First-principles data

Q: What does DFT-PBEsol give for Mg substituting for In (site 8 of 8) in In8PAs3Sb4 [Pmm2] (1 in 16) (remark: doubtful)?
A: The substitution energy is 0.02 eV.

Task: estimate the hybrid DFT (HSE06) result for a sheet of ZrReSe4 [C2/m] (2 layers).
Answer: work function 5.62 eV

Q: What does DFT (r2SCAN) give for VB [I41/amd]?
A: The volume is 9.0 Å³/atom.
In experiments on VB (Cmcm), the volume is 9.16 Å³/atom (295 K, diffraction).

Q: What does sX-LDA give for a (110)-oriented surface of Rb₂PdCl₃I [No. 38] (film thickness 8.2 Å)?
A: The electron affinity is 3.94 eV.

Q: What does DFT-PBEsol give for a neutral helium interstitial in LiCaUF₈ [No. 82] (cell size N_atoms = 33)?
A: The largest shift of a host atom is 0.263 Å.

Q: What does hybrid DFT (HSE06) give for Cl substituting for Te (site 3 of 3) in GeBi4STe6 [P-3m1] (1 in 18) (remark: doubtful: it includes the strain energy of another functional's geometry)?
A: The substitution energy is -0.15 eV.

Task: estimate the HSEsol result for a (11-20) film of KZrTe₂ (thickness ≈ 8 Å, indices referred to the ordered cell, Rb substituted for the outermost K).
Answer: density of states within about 0.2 eV of the Fermi level 0.380 states/eV per atom

Task: estimate the SevenNet-0 (machine-learned potential) result for substitutional tantalum on the indium site (7-fold site) in Pd₃In₇ [No. 229] (1 out of 28).
Answer: substitution energy 1.48 eV

Q: What does DFT-PBEsol give for a (11-20)-oriented surface of Cd₃Zn₂SSe₄ [No. 160] (film thickness 4.1 Å)?
A: The electron affinity is 3.74 eV.

Q: What does DFT-PBEsol give for Hf₃TaSb₄ [No. 146]?
A: The bulk modulus is 130 GPa.

Q: What does DFT (r2SCAN) give for a (001)-oriented surface of Y₂ZrAs₃ [No. 139] (film thickness 16.8 Å)?
A: The surface energy is 0.74 J/m2.

Task: estimate the hybrid DFT (HSE06) result for Al5P3As2 [Cm].
Answer: shortest distance between two atoms 2.372 Å

Task: estimate the DFT (r2SCAN) result for a (010)-oriented surface of In₆Ga₂Bi [No. 12] (film thickness 7.0 Å).
Answer: density of states within about 0.2 eV of the Fermi level 0.460 states/eV per atom

Q: What does DFT (r2SCAN) give for the (001) surface of AuAg [Imma] (16.2 Å film)?
A: The mean distance to the nearest neighbour is 2.878 Å, the distance between the film's outermost nuclei is 14.35 Å and the shortest distance between two atoms is 2.842 Å.

Q: What does DFT-PBEsol give for neutral antisite boron on the carbon sublattice in NpB₂C [No. 166] (cell size N_atoms = 24)?
A: The mean outward shift of the defect site's first shell of neighbours is 0.077 Å and the largest shift of a host atom is 0.077 Å.

Q: What does hybrid DFT (HSE06) give for substitutional antimony on the cadmium site in zinc-blende CdSe [No. 216] (1 out of 16)?
A: The calculated widest gap near the Fermi level is 1.249 eV and the calculated gap between filled and empty levels is 0.000 eV.
In experiments on undoped CdSe (sphalerite, F-43m), the band gap is 1.7 eV (300 K, direct).

Task: estimate the DFT (r2SCAN) result for substitutional gallium on the indium site (site 2 of 3) in In₃P₂As [No. 115] (1 out of 24).
Answer: lattice constant a 4.213 Å, lattice constant c 17.84 Å, mean distance from the doped site to its 4 nearest neighbours 2.449 Å and change in volume per atom -0.937 %

Task: estimate the DFT-PBEsol result for KCuFCl₂ [No. 140] (remark: without LO-TO splitting).
Answer: highest zone-center phonon 442 cm-1

Q: What does hybrid DFT (HSE06) give for galena (PbS) [No. 225]?
A: The calculated widest gap near the Fermi level is 0.754 eV and the calculated gap between filled and empty levels is 0.754 eV.
Measurements on it find a band gap of 0.41 eV (bulk).

Task: estimate the DFT-PBEsol result for Sc4Zn6SiGe [Fmm2].
Answer: volume 16.5 Å³/atom

Q: What does HSE06+D3(BJ) give for a sheet of TiHfTaSe₆ [No. 8] (thickness of 2 layers) (remark: doubtful)?
A: The work function is 5.04 eV.

Task: estimate the DFT-PBEsol result for the (001) surface of LaNiCu2 [P-1] (18.0 Å film).
Answer: calculated band gap 0.00 eV

Task: estimate the HSE12s+SOC result for a neutral boron interstitial in WMoCu₂Al₈ [No. 149] (cell size N_atoms = 36).
Answer: density of states within about 0.4 eV of the Fermi level 0.374 states/eV per atom

Q: What does r²SCAN+D3(BJ) give for substitutional tantalum on the titanium site in 1T-TiTe₂ (1 out of 9)?
A: The substitution energy is 1.31 eV.